DFT results

1. H3Sn2PCO3Cl2 [P-1], As_{C} defect, sublattice concentration 1/4: rVV10 calculated maximum gap around the Fermi energy 1.661 eV, calculated E_LUMO − E_HOMO 0.421 eV
2. Ca4N2BrI [R-3m]: r2SCANh calculated maximum gap around the Fermi energy 3.411 eV, calculated E_LUMO − E_HOMO 3.411 eV
3. Ag2Ba2Se3 [P-1], V_{Ag}^× defect (site 2 of 2), 28 atoms per supercell: r2SCAN+rVV10 calculated maximum gap around the Fermi energy 1.709 eV, calculated E_LUMO − E_HOMO 0.000 eV
4. PtSe [P42/m], V_{Pt}^× defect (site 2 of 3), 32 atoms per supercell: r2SCAN calculated maximum gap around the Fermi energy 0.278 eV, calculated E_LUMO − E_HOMO 0.000 eV
5. FePO4 [C2221]: DD-RSH-CAM (remark: not the ground state) calculated maximum gap around the Fermi energy 7.759 eV, calculated E_LUMO − E_HOMO 7.759 eV, highest spin moment of any atom 4.316 Bohr magnetons; vs experimental value: FePO4 (Pnma): ordered moment 4.15 μB (for Fe, at 2 K, by neutron diffraction, on a powder)
6. MoW3Se5Te3 [P1], Sb_{Te} defect (next to 3 W), sublattice concentration 1/12: r2SCAN+rVV10 calculated maximum gap around the Fermi energy 0.919 eV, calculated E_LUMO − E_HOMO 0.000 eV
7. ordered GeS0.25Te0.75 [Cm], P_{Te} defect (site 1 of 4), sublattice concentration 1/12: HSE06 calculated maximum gap around the Fermi energy 0.265 eV, calculated E_LUMO − E_HOMO 0.000 eV
8. Ag2SeO3 [P21/c], P_{O} defect (site 3 of 3), 4.17% P-doped: HSE06 calculated maximum gap around the Fermi energy 1.877 eV, calculated E_LUMO − E_HOMO 0.789 eV, M_tot per cell 1 Bohr magnetons, highest spin moment of any atom 0.168 Bohr magnetons; vs experimental value: undoped Ag2SeO3 (P21/c): band gap 3.72 eV (powder, diffuse reflectance)
9. h-InYO3: PBE0 calculated maximum gap around the Fermi energy 4.327 eV, calculated E_LUMO − E_HOMO 4.327 eV; vs experimental value: band gap 3.8 eV (powder, diffuse reflectance edge)
10. Zn2Cd4STe5 [Cm]: N12 calculated maximum gap around the Fermi energy 0.618 eV, calculated E_LUMO − E_HOMO 0.618 eV
11. cubic perovskite SrSiO3: r2SCAN+rVV10 calculated maximum gap around the Fermi energy 3.868 eV, calculated E_LUMO − E_HOMO 3.868 eV
12. H2P2ZrO6, F_{O} defect in a sheet, sublattice concentration 1/18: r2SCAN calculated maximum gap around the Fermi energy 4.713 eV, calculated E_LUMO − E_HOMO 0.283 eV
13. γ-Y2Si2O7 [P21/c], S substituting for O (site 3 of 4), 2.38% S: PBEsol calculated maximum gap around the Fermi energy 4.496 eV, calculated E_LUMO − E_HOMO 4.496 eV
14. GaAl3N4 [Cc], neutral N vacancy (site 4 of 4), 32-atom cell: HSE06 calculated maximum gap around the Fermi energy 2.491 eV, calculated E_LUMO − E_HOMO 0.000 eV; vs experimental value: Al0.75Ga0.25N (alloy, wurtzite, P63mc): band gap 5.25 eV (film, 300 K, deep-UV photoluminescence)
15. LuRbO2 [P63/mmc]: HSE06 calculated maximum gap around the Fermi energy 5.170 eV, calculated E_LUMO − E_HOMO 5.170 eV
16. Pb3SnSe2Te2 [P4mm], neutral Sn-on-Pb antisite (site 2 of 3), 32-atom cell: rVV10 calculated maximum gap around the Fermi energy 0.255 eV, calculated E_LUMO − E_HOMO 0.255 eV
17. Cd8LuS9 [Cm], mid pair: HSE06 calculated maximum gap around the Fermi energy 2.263 eV, calculated E_LUMO − E_HOMO 0.000 eV
18. ordered Mg0.5Cd0.5S [Pmmn], Se_{S} defect (next to 4 Cd and 2 Mg), sublattice concentration 1/16: LDA calculated maximum gap around the Fermi energy 0.780 eV, calculated E_LUMO − E_HOMO 0.780 eV
19. SnGe2Si3N8 [Imm2], neutral N vacancy (next to 2 Ge and 2 Si), 28-atom cell: HSE06 (remark: doubtful) calculated maximum gap around the Fermi energy 0.737 eV, M_tot per cell 0.000 Bohr magnetons, highest spin moment of any atom 0.000 Bohr magnetons
20. Cd2Mg2SeTe3 [Pmm2], V_{Cd}^× defect (next to 2 Se and 2 Te), 32 atoms per supercell: DD-r2SCANH calculated maximum gap around the Fermi energy 2.378 eV, calculated E_LUMO − E_HOMO 2.378 eV, M_tot per cell 0.000 Bohr magnetons, highest spin moment of any atom 0.000 Bohr magnetons
21. AgCa2NaBr6 [R3], In_{Ca} defect (site 1 of 2), sublattice concentration 1/6: SCAN calculated maximum gap around the Fermi energy 1.980 eV, calculated E_LUMO − E_HOMO 0.615 eV
22. SnCs3PSe7 [P-1], V_{Cs}^× defect (9-fold site), 24 atoms per supercell: HSE06 calculated maximum gap around the Fermi energy 1.696 eV, calculated E_LUMO − E_HOMO 0.569 eV, M_tot per cell 1 Bohr magnetons, highest spin moment of any atom 0.362 Bohr magnetons; vs experimental value: undoped SnCs3PSe7 (triclinic, P-1): band gap 2.09 eV
23. rhombohedral perovskite AlLaO3, P_{Al} defect, 12.5% P-doped: DD-RSH-CAM+SOC calculated maximum gap around the Fermi energy 4.122 eV, calculated E_LUMO − E_HOMO 4.122 eV; vs experimental value: undoped AlLaO3 (perovskite, R-3c): band gap 5.6 eV
24. delafossite YCuO2 [R-3m]: SG4 calculated maximum gap around the Fermi energy 2.629 eV, calculated E_LUMO − E_HOMO 2.629 eV; vs experimental value: YCuO2 (phase not stated): optical gap 3.5 eV